Calculated properties

DyHfN2 in R-3m
functional: r2SCAN
shear modulus of elasticity: 167 GPa
Young's modulus of elasticity: 402 GPa

BaGaGe in P-6m2
functional: r2SCAN
atomic volume: 27.7 Å3/atom

Ag2Zn2Mo3O12 in P1, gap: HSE06, wavelength: 589, thickness: 500
functional: an independent-particle absorption spectrum (r²SCAN+U, shifted to HSE06's gap)
computed offset of the absorption edge above Eg: 0.26 eV
real refractive index (589 nm): 2.14
Δn(589 nm): 0.039

Pt6Cu5In(100) in P2/m, sites: 1
functional: RPA, on RPBE's structures
adsorption energy ΔE_ads of S at the random-phase approximation (RPA) level: -2.07 eV

TaMo7(001) in Immm
functional: BEEF-vdW, on RPBE's structures
E_ads of CO (BEEF-vdW): -1.81 eV

Zr2TiN2(010) in C2/m
functional: r2SCAN
workfunction: 3.37 eV

La2InN in Cmcm
functional: r2SCAN
atomic volume: 24.4 Å3/atom

LaPdCu in P-62m
functional: r2SCAN
total magnetic moment per atom: 0.00 Bohr magnetons per atom

Al2SiTe in I-42d, start: r²SCAN
functional: GW (G0W0 from r²SCAN)
computed VBM–CBM gap: 1.84 eV

magnesium oxide in Fm-3m, F_i defect
functional: r²SCAN, against HSE06's band edges
donor transition level below the conduction band minimum: 3.59 eV
acceptor ionisation energy (EA − EV): 2.95 eV
trap depth of the deepest defect level, relative to the nearest band edge: 2.95 eV

AgZn2O(BO3) in P21/c, (11-2) surface
functional: r2SCAN
surface energy: 0.65 J/m²

TiSe in P63/mmc
functional: PBEsol
computed VBM–CBM gap: 0.00 eV

Bi3O2S3 in I4/mmm, H_i defect
functional: the study of a defect (r²SCAN+rVV10, against HSE06's band edges)
formation energy of the defect with the Fermi level at mid-gap, under growth conditions that favour it: 0.81 eV

α-quartz SiO2 in P3221, Cr on Si's site
functional: r²SCAN, against HSE06's band edges
donor transition level below the conduction band minimum: 5.67 eV
acceptor ionisation energy (EA − EV): 5.07 eV
trap depth of the deepest defect level, relative to the nearest band edge: 2.71 eV
defect luminescence band maximum: 3.63 eV
classical carrier capture barrier ΔEb: 2.29 eV

Y2Ir2Cu(011) in Immm
functional: r2SCAN
surface energy: 1.55 J/m²

Ba4HfO6 in R-3c
functional: QSGW with the vertex
fundamental gap from vertex-corrected quasiparticle self-consistent GW: 6.17 eV
Eg^dir (QSGW + vertex): 6.17 eV

Mn3Ga(112) in I4/mmm
functional: RPBE
remark: relaxed again to a volume 8% smaller than its try's
E_ads(H) from RPBE: -0.60 eV
E_ads(N) from RPBE: -0.85 eV
DFT-RPBE ΔΔE_ads(H − N): 0.251 eV

SrGa2Te2Se2 in Cccm
functional: r²SCAN+rVV10
remark: no self-trapped carrier was found
self-trapping energy of the hole polaron: 0.00 eV

Ta5Si3N(10-12) in P6_3/mcm
functional: r2SCAN
workfunction: 4.05 eV

α-mercury in R-3m, no spin
functional: r²SCAN+rVV10
atomic volume: 24.9 Å3/atom
expt.: Hg (R-3m): volume = 23.35 Å³/atom (diffraction)

FePdSb6 in C2/m
functional: HSE06
computed VBM–CBM gap: 0.00 eV

TbTa2Os2 in I4/mmm, dilute Cu solute
functional: PBEsol
enthalpy of solution of Cu: 0.84 eV
enthalpy of solution of Cu at saturation: 1.15 eV
relaxation volume of the Cu solute: -2.6 Å3
ΔH_sol(saturation) − ΔH_sol(elemental reference): 0.31 eV

Sm2Ni2In(010) in Cmmm
functional: r2SCAN
r²SCAN ΔE_ads(F): -2.626 eV

MgPtSi in Pnma, compare: mixture
functional: PBEsol against the same mixture relaxed again
PBEsol energy relative to the mixture of competing phases: -20 meV atom⁻¹

Nd4Au5Zn3 in Pm
functional: r2SCAN
formation energy: -0.76 eV per atom

Cd3Te2Se in Cc, Mo on Cd's site
functional: the study of a defect in HSE06 (with r²SCAN+rVV10's lattice and size correction)
donor ionisation energy EC − ED calculated with HSE06: 0.39 eV
HSE06 trap depth of the deepest defect level, relative to the nearest band edge: 0.43 eV

WRu7 in P-6m2, (0001) surface
functional: the study of adsorption in the RPA (on RPBE's orbitals and structures)
energy of on-top CO relative to the most favourable alternative site in the random-phase approximation: -0.09 eV

Sr3P4(010) in Fdd2
functional: r2SCAN
IP: 3.35 eV

Sr5Mn5O13 in P4/m
functional: r²SCAN+U
total magnetic moment per atom: 0.00 Bohr magnetons per atom

LiNbN2 in Pnma
functional: r²SCAN+rVV10
total magnetic moment per atom: 0.00 Bohr magnetons per atom

Zn2InPN4(110) in Pmn2_1
functional: r2SCAN
surface energy: 1.44 J/m²

La16MnO16Se3S8 in Fmm2
functional: r2SCAN
remark: the magnetic order is undecided
max. atomic moment: 3.91 μB
saturation magnetization: 0.06 T
energetic preference for ferromagnetism over the lowest-lying alternative ordering: 0.0 meV per magnetic atom